DFT results

1. Li₂O₆PTa in R3: GGA-PBE formation energy -2.3 eV atom⁻¹
2. Ba₂NbO₆Ru in P4/mmm: PW91 (remark: doubtful: it includes the strain energy of another functional's geometry) formation energy -2.6 eV atom⁻¹
3. CaRu2P2 in I4/mmm: r²SCAN formation energy -1.0 eV atom⁻¹
4. ClNaSiSr₂ in P4mm: r2SCAN+D3(BJ) (remark: doubtful: it includes the strain energy of another functional's geometry) formation energy -0.9 eV atom⁻¹
5. BSb₂Sc in Cm: DFT-LDA (remark: doubtful: it includes the strain energy of another functional's geometry) formation energy -0.2 eV atom⁻¹
6. InB2AsSb2 in I-4m2: PET-MAD-S 1.6 (machine-learned potential) formation energy 0.2 eV atom⁻¹
7. GdNiSn in Pnma: PBE+U formation energy -0.6 eV atom⁻¹
8. Cl₈ScTa in P2: GGA-PBE (remark: doubtful: it includes the strain energy of another functional's geometry) formation energy -1.7 eV atom⁻¹
9. wurtzite mercuric selenide: revPBE+D3(BJ) formation energy -0.1 eV atom⁻¹ [experiment: HgSe (α, F-43m): formation enthalpy -58 kJ/mol, or -0.301 eV/atom (298 K, average of high-temperature measurements, third law vapour pressure)]
10. ordered InSe₀.₅S₀.₅, two-dimensional structure: r2SCAN+D3(BJ) formation energy -0.7 eV atom⁻¹
11. cubic perovskite caesium lead iodide: DFT-LDA formation energy -1.3 eV atom⁻¹ [experiment: CsPbI3 (Pnma): formation enthalpy -538.9 kJ/mol (solution calorimetry in DMSO)]
12. stishovite (SiO2) in P42/mnm: PBE+D3(BJ) formation energy -2.7 eV atom⁻¹ [experiment: formation enthalpy -874.4 kJ/mol (stishovite, 298 K)]
13. SnBi2Te4 in I-4m2: PET-OMAD-S (machine-learned potential) formation energy -0.1 eV atom⁻¹ [experiment: SnBi2Te4 (R-3m): formation enthalpy -170.5 kJ/mol (298 K, EMF)]
14. ordered Sn₀.₂₅Ge₀.₂₅Si₀.₅O₂ in C2: r²SCAN formation energy -2.3 eV atom⁻¹
15. Bi₃Ga₂In in P3m1: PET-MAD-S 1.6 (machine-learned potential) formation energy 0.0 eV atom⁻¹
16. K5AuPAs in P63mc: revPBE (remark: doubtful: it includes the strain energy of another functional's geometry) formation energy -0.4 eV atom⁻¹
17. Cd4SeTe3 in P3m1: WC (remark: doubtful: it includes the strain energy of another functional's geometry) formation energy -0.4 eV atom⁻¹
18. cubic germanium monotelluride in Fm3̄m: r²SCAN (remark: doubtful: it includes the strain energy of another functional's geometry) formation energy 0.0 eV atom⁻¹ [experiment: GeTe (R3m): formation enthalpy -7.8 kcal/mol (298 K)]
19. CrO₃V in R3c: GGA-PBEsol formation energy -2.1 eV atom⁻¹
20. gallium(II) selenide, two-dimensional structure: GGA-PBE formation energy -0.6 eV atom⁻¹
21. Ti2NbCAs2 in P3m1: GGA-PBEsol formation energy -0.7 eV atom⁻¹
22. HgMg₂Te₃ in Imm2: PET-OMat-S (machine-learned potential) formation energy -0.6 eV atom⁻¹
23. GeNiPbTi in Pmn2₁: DFT-LDA (remark: doubtful: it includes the strain energy of another functional's geometry) formation energy -0.3 eV atom⁻¹
24. Cu₂InSb in Pmma: MACE-MPA-0 (machine-learned potential) formation energy 0.0 eV atom⁻¹
25. Sc2AlInN4 in Imma, Imma order with 46% unlike pairs: PET-MAD-S 1.6 (machine-learned potential) formation energy -1.4 eV atom⁻¹
26. NbSi₂Zr in Pmmm: GGA-PBE formation energy -0.4 eV atom⁻¹
27. S₆SnTa₂ in C2/m: PBE+D3(BJ) formation energy -0.9 eV atom⁻¹
28. ordered Ti₀.₅Hf₀.₅S₁.₅Se₀.₅ in P3m1: PBE+D3(BJ) formation energy -1.5 eV atom⁻¹
29. NiPbS2 in P-3m1: GGA-PBEsol formation energy -0.3 eV atom⁻¹
30. ordered Ge₀.₅Sn₀.₅TiC in P3m1: MACE-MPA-0 (machine-learned potential) formation energy 0.1 eV atom⁻¹
31. HfV₂W₃ in Cmmm: DFT-LDA formation energy 0.0 eV atom⁻¹
32. M-type lutetium orthotantalate in C2/c: WC formation energy -3.5 eV atom⁻¹